Task: estimate the PET-OMat-S (machine-learned potential) result for monoclinic NaAg3Sr2S4 (Cm).
Answer: isotropic shear modulus μ (Hill approximation) 23.39 GPa, isotropic Young's modulus in the Voigt–Reuss–Hill (VRH) scheme 60.42 GPa, highest phonon frequency at q = 0 for the cell used in the calculation 259.9 cm^-1, Poisson's ratio ν_H in the Hill approximation 0.292, polycrystalline P-wave velocity 4.127 km/s and S-wave velocity of the polycrystalline material 2.239 km/s

Task: estimate the r2SCAN meta-GGA result for rhombohedral SrMgGa2 (R3m).
Answer: density ρ 3.997 g/cm3, mean nearest-neighbour (NN) spacing 2.800 Å, unit-cell parameter a 4.378 Å, c lattice constant 18.87 Å and average of the 6 shortest interatomic distances from the Ga site 2.764 Å

Task: estimate the PET-OMAD-S (machine-learned potential) result for tetragonal TiS2 (P4_2/mnm).
Answer: wavenumber of the lowest-lying optical phonon at the Brillouin zone centre (negative if imaginary) 54.13 cm^-1

Q: What does rigid-ion Morse (force field) give for trigonal Ba2SrTi3O9 (P3m1) (remark: doubtful)?
A: The average volume per atom is 12.6 Å³/atom.

Task: estimate the MACE-MPA-0 (machine-learned potential) result for trigonal ZrW2Mo2C5 (P3m1).
Answer: average volume per atom 10.8 Å³/atom

Task: estimate the HSE06 hybrid DFT result for awaruite (Ni3Fe) (-1% axial strain in the [110] direction).
Answer: average volume per atom 11.2 Å³/atom
In the lab, unstrained Ni3Fe (Pm-3m) shows a volume of 11.14 Å³/atom (diffraction).

Task: estimate the HISS result for orthorhombic W5Ag (Cmmm).
Answer: wavenumber of the lowest-lying optical phonon at the Brillouin zone centre (negative if imaginary) 84.86 cm^-1

Task: estimate the DFT (PBEsol) result for monoclinic BeCdHgS3 (Cm) (remark: without LO-TO splitting).
Answer: highest optical phonon frequency at Γ 546 cm^-1

Task: estimate the HSE06 hybrid DFT result for orthorhombic Ti4N3 (Cmmm) (-1.5% axial strain in the [010] direction).
Answer: density of states N(E) averaged over approximately E_F ± 0.2 eV 0.376 states/eV per atom, total energy per atom referenced to zero strain 2.354 meV atom⁻¹ and uniaxial stress (tension positive) -4.680 GPa

Task: estimate the PET-OMAD-S (machine-learned potential) result for TaMo5 (Cmmm) (remark: without LO-TO splitting).
Answer: highest optical phonon frequency at Γ 256 cm^-1

Task: estimate the DFT (PBEsol) result for cubic LiPdP (F-43m).
Answer: Θ_D (elastic) 330.7 K

Task: estimate the HSE06 hybrid DFT result for monoclinic In3AlN3As (Cm) (remark: doubtful).
Answer: formation energy -0.16 eV per atom

Task: estimate the r2SCAN meta-GGA result for Ti2Ge (Fmmm).
Answer: density of states N(E) averaged over approximately E_F ± 0.4 eV 0.932 states/eV per atom and highest phonon frequency at q = 0 for the cell used in the calculation 354.0 cm^-1

Q: What does optB88-vdW give for tetragonal CuAuCdGeTe4 (I-4)?
A: The average volume per atom is 31.8 Å³/atom.

Task: estimate the r2SCAN meta-GGA result for orthorhombic TlCuHfSe3 (Cmcm).
Answer: average volume per atom 23.8 Å³/atom

Task: estimate the r2SCAN meta-GGA result for LaBi4AgS8 (R3m).
Answer: electron effective mass m* 0.90 mₑ

Q: What does HSE06 hybrid DFT give for monoclinic SrPb5Te6 (C2/m)?
A: The average volume per atom is 35.2 Å³/atom.

Task: estimate the SCAN result for trigonal Fe3Al2Sn (P-3m1).
Answer: magnetization M 1.00 μB/atom

Task: estimate the DFT (PBEsol) result for orthorhombic La2PdSi (Amm2) (keeping the La2CuSi lattice).
Answer: bulk resistivity at room temperature 170.4 μΩ·cm

Q: What does evGW@r2SCAN give for cubic KAg3ZrSe4 (P-43m)?
A: The computed minimum vertical band gap is 3.107 eV.

Q: What does r2SCAN+rVV10 give for tetragonal BaSrLi (I4mm)?
A: The average volume per atom is 47.3 Å³/atom.

Q: What does TASK give for monoclinic Na2Ga2OSe3 (C2) (-1% axial strain in the [010] direction)?
A: The computed minimum vertical band gap is 3.693 eV.

Q: What does DFT (PBEsol) give for orthorhombic Pt4AgTiCu4 (Pmmm)?
A: The average volume per atom is 13.7 Å³/atom.

Q: What does SevenNet-0 (machine-learned potential) give for tetragonal Sr2EuAl (P4mm)?
A: The isotropic shear modulus μ (Hill approximation) is 7.53 GPa, the isotropic Young's modulus in the Voigt–Reuss–Hill (VRH) scheme is 19.73 GPa, the C11 is 25.92 GPa, the C12 is 11.71 GPa, the C13 is 13.75 GPa and the C33 is 26.42 GPa.